ordered AlP₀.₃₇₅As₀.₆₂₅ (Pm, No. 6) was studied in PBEsol, where its vL (polycrystal) equals 6.420 km/s, its shear sound speed (polycrystalline) equals 3.592 km/s and its Debye temperature from elastic constants equals 425.1 K. PbSe (Fm3̄m, No. 225) (under 4 GPa) was studied in PET-OMat-S (machine-learned potential), where its vL (polycrystal) equals 3.272 km/s, its shear sound speed (polycrystalline) equals 1.665 km/s and its Debye temperature from elastic constants equals 183.3 K. In experiments on PbSe (Fm-3m) at ambient pressure, the longitudinal speed of sound is 3200 m/s (300 K, ultrasonic pulse-echo). In experiments on PbSe (NaCl type, Fm-3m) at ambient pressure, the transverse speed of sound is 1760 m/s, or 1.76 km/s. In experiments on PbSe (cubic, Fm-3m) at ambient pressure, the Debye temperature is 138 K (single crystal). Within PBE, inverse perovskite Ba3PbO (Pm-3m) (remark: doubtful) is found to have a vL (polycrystal) of 3.364 km/s, a shear sound speed (polycrystalline) of 2.059 km/s and a Debye temperature from elastic constants of 206.9 K. fcc Fe was studied in EAM (force field) (remark: not the ground state), where its vL (polycrystal) equals 3.000 km/s, its shear sound speed (polycrystalline) equals 1.278 km/s and its Debye temperature from elastic constants equals 186.6 K. In experiments on Fe (Im-3m), the longitudinal speed of sound is 5957 m/s, or 5.957 km/s (293 K, soft iron), the transverse speed of sound is 3224 m/s (293 K, soft iron) and the Debye temperature is 470 K (compiled low-temperature limit). cubic CsSnI3 (Pm-3m) was studied in LDA, where its vL (polycrystal) equals 2.793 km/s, its shear sound speed (polycrystalline) equals 1.409 km/s and its Debye temperature from elastic constants equals 133.6 K. Within PBEsol, CoCu (P4/nmm, No. 129) is found to have a vL (polycrystal) of 5.598 km/s, a shear sound speed (polycrystalline) of 2.873 km/s and a Debye temperature from elastic constants of 432.6 K. Within MACE-MPA-0 (machine-learned potential), ordered AlSb₀.₇₅P₀.₂₅ (P4̄3m, No. 215) (in the unit cell of Ga₄Sb₃P) is found to have a vL (polycrystal) of 4.986 km/s, a shear sound speed (polycrystalline) of 2.737 km/s and a Debye temperature from elastic constants of 301.8 K. SnNF (F4̄3m, No. 216) was studied in PET-MAD-S 1.6 (machine-learned potential), where its vL (polycrystal) equals 5.919 km/s, its shear sound speed (polycrystalline) equals 2.964 km/s and its Debye temperature from elastic constants equals 435.1 K. diamond-cubic Ge (Fd3̄m, No. 227) was studied in GFN1-xTB (tight binding), where its vL (polycrystal) equals 4.782 km/s, its shear sound speed (polycrystalline) equals 2.574 km/s and its Debye temperature from elastic constants equals 295.0 K. In the lab, Ge (Fd-3m) shows a longitudinal speed of sound of 5.295 km/s (cubic, 0 K), a transverse speed of sound of 3.1 km/s (293 K) and a Debye temperature of 370 K (diamond). ZrV₂ (Fd3̄m, No. 227) (in the unit cell of ZrFe₂) was studied in SevenNet-0 (machine-learned potential), where its vL (polycrystal) equals 5.812 km/s, its shear sound speed (polycrystalline) equals 1.579 km/s and its Debye temperature from elastic constants equals 219.4 K. As measured, unstrained ZrV2 (Laves phase, Fd-3m) has a Debye temperature of 219 K (calorimetric). Cs₂PtH₆ (Fm3̄m, No. 225) was studied in MACE-MPA-0 (machine-learned potential), where its vL (polycrystal) equals 2.579 km/s, its shear sound speed (polycrystalline) equals 1.359 km/s and its Debye temperature from elastic constants equals 166.6 K. cubic perovskite BaZrO₃ was studied in CHGNet 0.3.0 (machine-learned potential), where its vL (polycrystal) equals 6.362 km/s, its shear sound speed (polycrystalline) equals 3.404 km/s and its Debye temperature from elastic constants equals 454.9 K. Experiment gives it a Debye temperature of 544 K (from elastic constants, ultrasonic pulse echo). Within SevenNet-0 (machine-learned potential), ZrCoAs (F-43m) is found to have a vL (polycrystal) of 5.121 km/s, a shear sound speed (polycrystalline) of 2.253 km/s and a Debye temperature from elastic constants of 295.3 K. Within PET-OMat-S (machine-learned potential), L12 TiPd3 (Pm-3m) is found to have a vL (polycrystal) of 5.283 km/s, a shear sound speed (polycrystalline) of 2.912 km/s and a Debye temperature from elastic constants of 391.0 K. Within revPBE, half-Heusler YPtBi is found to have a vL (polycrystal) of 3.592 km/s, a shear sound speed (polycrystalline) of 1.937 km/s and a Debye temperature from elastic constants of 217.5 K. Experiment gives it a Debye temperature of 222 K (single crystal, calorimetric, relaxation calorimetry). rock-salt ScN (Fm3̄m, No. 225) was studied in PBE, where its vL (polycrystal) equals 9.778 km/s, its shear sound speed (polycrystalline) equals 6.076 km/s and its Debye temperature from elastic constants equals 883.0 K. Experimentally, ScN (Fm-3m) has a Debye temperature of 721 K. AgZn (P-6m2) was studied in PBEsol, where its vL (polycrystal) equals 4.090 km/s, its shear sound speed (polycrystalline) equals 1.951 km/s and its Debye temperature from elastic constants equals 262.6 K. As measured, AgZn (Pm-3m) has a Debye temperature of 217.1 K (polycrystal, calorimetric, adiabatic calorimetry). Within MACE-MPA-0 (machine-learned potential), B2 AuY (Pm-3m) is found to have a vL (polycrystal) of 3.541 km/s, a shear sound speed (polycrystalline) of 1.807 km/s and a Debye temperature from elastic constants of 210.4 K. galena (PbS) (Fm3̄m, No. 225) was studied in PET-OMat-S (machine-learned potential), where its vL (polycrystal) equals 3.385 km/s, its shear sound speed (polycrystalline) equals 1.896 km/s and its Debye temperature from elastic constants equals 209.3 K. When it is measured, the longitudinal speed of sound is 3460 m/s (NaCl type), the transverse speed of sound is 2.05 km/s (from the shear modulus and density) and the Debye temperature is 229 K (rock salt, 300 K). inverse perovskite Sc₃InC was studied in PBEsol, where its vL (polycrystal) equals 6.845 km/s, its shear sound speed (polycrystalline) equals 4.299 km/s and its Debye temperature from elastic constants equals 534.8 K. Within PBE, NaCl-type SnS is found to have a vL (polycrystal) of 4.341 km/s, a shear sound speed (polycrystalline) of 2.471 km/s and a Debye temperature from elastic constants of 279.6 K. Measurements on SnS (Pnma) find a longitudinal speed of sound of 3715 m/s, or 3.715 km/s (ultrasonic pulse echo) and a transverse speed of sound of 1701 m/s, or 1.701 km/s (ultrasonic pulse echo). Measurements on SnS (phase not stated) find a Debye temperature of 270 K (80 K). Within PET-OMAD-S (machine-learned potential), B3 BeSe is found to have a vL (polycrystal) of 5.772 km/s, a shear sound speed (polycrystalline) of 3.442 km/s and a Debye temperature from elastic constants of 442.1 K. Pd₃Fe (Pm3̄m, No. 221) (in the unit cell of Ni₃Fe) was studied in SevenNet-0 (machine-learned potential), where its vL (polycrystal) equals 5.607 km/s, its shear sound speed (polycrystalline) equals 3.241 km/s and its Debye temperature from elastic constants equals 481.0 K. Co₃NiTi₄ (Im3̄m, No. 229) was studied in PET-OMat-S (machine-learned potential), where its vL (polycrystal) equals 5.506 km/s, its shear sound speed (polycrystalline) equals 2.399 km/s and its Debye temperature from elastic constants equals 340.6 K. Within PBE, ordered Sn₀.₁₂₅Ge₀.₈₇₅ (P4̄3m, No. 215) (in the unit cell of SnSi₇) is found to have a vL (polycrystal) of 5.189 km/s, a shear sound speed (polycrystalline) of 2.708 km/s and a Debye temperature from elastic constants of 321.4 K. Within PET-OMat-S (machine-learned potential), NaCd₁₃ (Fm3̄c, No. 226) is found to have a vL (polycrystal) of 2.536 km/s, a shear sound speed (polycrystalline) of 0.943 km/s and a Debye temperature from elastic constants of 109.3 K. Within PBEsol, cubic RhSi (P2₁3, No. 198) is found to have a vL (polycrystal) of 6.624 km/s, a shear sound speed (polycrystalline) of 3.345 km/s and a Debye temperature from elastic constants of 477.9 K. TiCo₂Be (Fm3̄m, No. 225) was studied in SevenNet-0 (machine-learned potential), where its vL (polycrystal) equals 6.350 km/s, its shear sound speed (polycrystalline) equals 3.291 km/s and its Debye temperature from elastic constants equals 494.1 K. L12 MnNi₃ was studied in MEAM (force field), where its vL (polycrystal) equals 5.638 km/s, its shear sound speed (polycrystalline) equals 2.896 km/s and its Debye temperature from elastic constants equals 430.4 K. PtSTe (F4̄3m, No. 216) was studied in CHGNet 0.3.0 (machine-learned potential), where its vL (polycrystal) equals 2.403 km/s, its shear sound speed (polycrystalline) equals 1.144 km/s and its Debye temperature from elastic constants equals 131.2 K. wurtzite Si₀.₅Ge₀.₅ was studied in r2SCAN, where its vL (polycrystal) equals 6.574 km/s, its shear sound speed (polycrystalline) equals 4.012 km/s and its Debye temperature from elastic constants equals 474.8 K. NbWMo₂ (Fm3̄m, No. 225) was studied in PET-MAD-S 1.6 (machine-learned potential), where its vL (polycrystal) equals 5.090 km/s, its shear sound speed (polycrystalline) equals 2.833 km/s and its Debye temperature from elastic constants equals 370.6 K.